Mo3O (P-31c) was studied in DFT-PBE, where its density of states within about 0.4 eV of the Fermi energy equals 0.806 states/eV per atom.
CuCo2O3 (P3m1) (under 16 GPa) was studied in CHGNet 0.3.0 (machine-learned potential) (remark: doubtful: it relaxed to a cell whose proportions differ from the given one's by over 8%), where its average volume per atom equals 10.5 Å^3/atom.
Within DFT-PBEsol, SnGe (R3m) (biaxially strained by +3% in the (0001) plane) is found to have a lattice parameter a of 4.441 Å, a unit cell dimension c of 52.75 Å, a theoretical density of 5.290 g/cm^3, a mean distance to the closest neighbouring atom of 2.632 Å, a shortest bond length from Sn to its first coordination sphere of 2.651 Å and a longest Sn bond length in the first coordination shell of 2.830 Å.
Within MS2, hexagonal Y2O3 (P-3m1) (biaxially strained by +2% in the (11-20) plane) is found to have an energy relative to the unstrained structure of 6.314 meV per atom and an average in-plane stress (tensile positive) of 3.968 GPa.
Within SevenNet-0 (machine-learned potential), Mg2Sb2O7 (C2/m) is found to have a formation energy from the elements of -1.85 eV atom⁻¹.
Within DFT-PBEsol, Zr2TaNbN4 (Pmm2) (+2% equibiaxial strain in (001), other strain components zero) is found to have a density of states within about 0.2 eV of the Fermi energy of 0.335 states/eV per atom, an energy relative to the unstrained structure of 18.95 meV per atom and an average in-plane stress (tensile positive) of 13.53 GPa.
HgBa2Ca2Zn3O8 (P4/mmm) (+1.6% strain applied along the [100] axis) was studied in DFT-PBE, where its density of states within about 0.4 eV of the Fermi energy equals 0.124 states/eV per atom.
Cd4HgSe5 (I-4m2) was studied in PET-MAD-S 1.6 (machine-learned potential), where its elastic tensor component C44 equals 21.20 GPa, its Poisson's ratio (Hill) equals 0.361, its longitudinal sound velocity vl (polycrystalline) equals 3.352 km/s, its isotropic aggregate VS equals 1.562 km/s and its Debye temperature derived from elastic moduli equals 170.4 K.
RbCdF3 (Pm-3m) was studied in DFT (LDA) (remark: without LO-TO splitting), where its highest phonon wavenumber at q = 0 (without LO–TO splitting) equals 457 cm-1.
Within MACE-MPA-0 (machine-learned potential), Cu2S (Pn-3m) (biaxially strained by +3% in the (001) plane) is found to have an energy relative to the unstrained structure of 1.561 meV per atom and an average in-plane stress (tensile positive) of 0.495 GPa.
Within DFT-r2SCAN, GeSi5 (Cm) (biaxially strained by +2.4% in the (001) plane) is found to have a longest Ge bond length in the first coordination shell of 2.451 Å and a strain perpendicular to the (001) plane of -1.091 %.
hexagonal CdTe was studied in PET-OMat-S (machine-learned potential), where its average volume per atom equals 36.4 Å^3/atom. Measurements on CdTe (F-43m) find a volume of 34.01 Å³/atom (diffraction).